First-principles data

Sc$_{3}$InN$_{4}$ (R$\bar{3}$m, rhombohedral), (0001)-plane biaxial strain: +1.6%
functional: GGA-PBE
theoretical direct band gap: 1.763 eV

Ca$_{4}$Te$_{3}$Se (Pm$\bar{3}$m, cubic)
functional: GW (G0W0@PBE)
theoretical direct band gap: 2.832 eV

CaTaBiO6 (F-43m)
functional: GGA-PBEsol
theoretical direct band gap: 1.099 eV

Ca2NBr (R-3m)
functional: GGA-PBE
theoretical direct band gap: 2.388 eV

NaLi$_{2}$F$_{3}$ (Immm, orthorhombic), at 6 GPa
functional: HSE06@PBE
theoretical direct band gap: 10.42 eV

InAlPSb (R3m, rhombohedral), uniaxial strain ∥ [11$\bar{2}$0]: -1%
functional: PBE0
theoretical direct band gap: 1.206 eV

Zn$_{2}$GeSiN$_{4}$ (P2$_{1}$, monoclinic), [001], [010] shear strain component = +4.5%
functional: HSE06@PBE
theoretical direct band gap: 4.093 eV

GeSSe, 2D sheet
functional: HSE03
theoretical direct band gap: 0.844 eV

KTaO$_{3}$ (R$\bar{3}$, rhombohedral)
functional: PBE0@PBE
theoretical direct band gap: 7.251 eV
observed: KTaO3 (Pm-3m): smallest direct gap = 4.15 eV (295 K, spectroscopic ellipsometry)

Mg$_{2}$SiCO$_{6}$ (R32, rhombohedral)
functional: HSE06@PBE
theoretical direct band gap: 6.343 eV

orthorhombic Sb$_{2}$Se$_{3}$, under biaxial strain of +3% in the (100) plane, other dimensions fixed
functional: HSE06@PBE
theoretical direct band gap: 1.481 eV
observed: unstrained Sb2Se3 (orthorhombic, Pnma): smallest direct gap = 1.17 eV (298 K)

InGaS$_{2}$ (R3m, rhombohedral), (0001)-plane biaxial strain: -2%
functional: HSE06@PBE
theoretical direct band gap: 2.145 eV

CdZnSi$_{2}$O$_{6}$ (R3, rhombohedral), uniaxial strain ∥ [1$\bar{1}$00]: -1.5%
functional: GGA-PBEsol
theoretical direct band gap: 3.151 eV

B6N5P (P-6m2)
functional: HSE06@PBE
theoretical direct band gap: 0.683 eV

GeHf$_{2}$N$_{4}$ (P2$_{1}$/m, monoclinic)
functional: HSE06@PBE
theoretical direct band gap: 2.650 eV

RbGaO$_{2}$ (Fd$\bar{3}$m, cubic), under biaxial strain of +2% in the (001) plane, other dimensions fixed
functional: GGA-PBEsol
theoretical direct band gap: 2.306 eV